Computed values

Compound  Symmetry  Case  Theory  Calculated band gap [eV]  experiment
Zr$_{3}$SeS$_{5}$  R3  -0.5% biaxial strain in the (0001) plane  rVV10  0.70  -
Mg$_{2}$OS  Pmmn  +0.8% biaxial strain in the (001) plane  DD-PBE0  4.85  -
In2GaAlP3As  No. 8  keeping the In2GaAlP3Sb lattice  r2SCAN  1.05  -
Pt$_{2}$FeHf  P4/mmm  -  HISS  0.00  -
Zn$_{2}$P$_{2}$Se$_{5}$S  P1  -  HSE06+D3  2.43  -
Cu$_{2}$La$_{2}$I  P-6m2  -  SCAN  0.00  -
W$_{2}$O$_{2}$IBr$_{3}$  P1  -  r2SCAN  0.00  -
Ba6In4AsP7  P1  -  r²SCAN+D4  1.49  -
Zn$_{2}$MgSSe$_{2}$  Imm2  -  PBEsol  1.69  -
Zn$_{2}$Sn$_{2}$SSe$_{3}$  R3m  -  PBEsol  0.00  -
NiSrSeO$_{6}$  P312  -  HISS+SOC  4.06  -
Co$_{2}$LaSb$_{2}$  Fmmm  -  PBEsol  0.00  -
Sn$_{5}$SSe$_{3}$Te  R3m  on the lattice of Pb5SSe3Te  HSE06  0.32  -
Cu$_{2}$ScInO$_{2}$Te$_{2}$  P4mm  at 10 GPa  MS0  0.00  -
Be$_{4}$TeS$_{3}$  Pm  -  DD-r²SCANH  3.15  -
Al$_{2}$GaIn$_{2}$As$_{5}$  I-4m2  on the lattice of In2GaAl2P5  r2SCAN  1.50  -
Mo$_{2}$ZrHfSi$_{2}$  I4mm  -  HSE06  0.00  -
AlGaTe$_{2}$  P-6m2  -  LDA (VWN)  0.59  -
Ni$_{2}$BaP$_{2}$  I4/mmm  +3.6% biaxial strain in the (001) plane, other dimensions held  vdW-DF3-opt1  0.00  unstrained Ni2BaP2 (122 type, I4/mmm): band gap = 0 eV (a metal, no gap)
Ga$_{2}$CuLiSe$_{2}$S$_{2}$  C2  -  rev-vdW-DF2  0.99  -
La2InCuSi2  P-6m2  -  HSEsol+SOC  0.00  -
Pd$_{8}$NbTa$_{3}$  C2/m  -  AM05  0.00  -
K3MgCdBiO6  C2  -  HSEsol  3.06  -
GaMoAs  P4/nmm  on the lattice of TaGaAs  HSE12s  0.00  -
Ga$_{3}$P$_{2}$As  P3m1  -2.25% biaxial strain in the (0001) plane  LDA (VWN)  1.00  -
Mg$_{2}$AsPSe$_{6}$  R3  -  rVV10  1.34  -
RbBaAs  P63/mmc  -  HSE06  1.21  -
half-Heusler CoZrSb  -  -  GW (G0W0@HSE06)  1.45  -
TiS  P63/mmc  -0.8% biaxial strain in the (10-10) plane  PBEsol  0.00  -
Ca$_{4}$Cl$_{5}$F$_{3}$  Pm  -  HISS  7.21  -
FeTi$_{4}$  I4/m  at 3 GPa  HSE06  0.00  -
ilmenite SnZnO$_{3}$  -  +3% biaxial strain in the (0001) plane, other dimensions held  LDA  1.11  unstrained SnZnO3 (R-3): band gap = 3.7 eV (powder, optical absorption)